DFT results

- HfZrS₄ [Cm, #8]: r²SCAN+D3(BJ) mean distance from Zr to its 6 nearest neighbours 2.560 Å, mean distance from Hf to its 6 nearest neighbours 2.537 Å
- MgSnGeO₃ [Cm, #8]: LDA formation energy -1.87 eV/atom
- Hf2NbVN4 [Cm]: HSE06 density of states within about 0.4 eV of the Fermi level 0.169 states/eV per atom
- fergusonite CeNbO₄: HISS largest spin moment on one atom 0.935 μB
- WMnFe₄ [F-43m, #216]: r²SCAN lattice constant a 6.713 Å
- Cs3KTa3BiO12 [R-3m]: MACE-MPA-0 (machine-learned potential) formation energy -2.24 eV/atom
- MgHf5Ir6 [Immm], (001) surface, 6.5 Å film: HSE06 (remark: doubtful) density of states within about 0.2 eV of the Fermi level 0.516 states/eV per atom
- RuSnPb [Ima2]: LDA+SOC formation energy 0.04 eV/atom
- C14 Laves phase ScTc₂ (10-10), 9.0 Å slab: HSE06 calculated band gap 0.00 eV [expt.: bulk ScTc2 (P63/mmc): band gap = 0 eV (a metal, no gap)]
- Sc₃InGaN₅ (010) [Imm2, #44], 6.8 Å slab: MS0 (remark: doubtful: it includes the strain energy of another functional's geometry) surface energy 1.04 J/m2
- AuBi (010) [Fddd, #70], 9.1 Å slab: PBEsol (remark: doubtful) density of states within about 0.2 eV of the Fermi level 0.489 states/eV per atom
- HfZr₃Sb₂As₂ [P3m1, #156]: r²SCAN+rVV10 density of states within about 0.4 eV of the Fermi level 0.304 states/eV per atom
- Na₂RhF₆ [P-31m, #162], neutral Fᵢ defect, 27-atom supercell, referenced to the pure elements: PBEsol (remark: doubtful) formation energy 0.15 eV
- Sr₂LaInTe₄ [P2/m, #10], Sb_Te defect (next to 2 In, 1 La and 3 Sr), site fraction 1/16: r²SCAN substitution energy 1.69 eV
- Ge₆C [R3m, #160], neutral v_Ge defect (site 4 of 12), cell size N_atoms = 42: HSE06 density of states within about 0.4 eV of the Fermi level 0.166 states/eV per atom
- Al4P2AsSb [P3m1]: r²SCAN lattice constant a 4.017 Å, lattice constant c 13.27 Å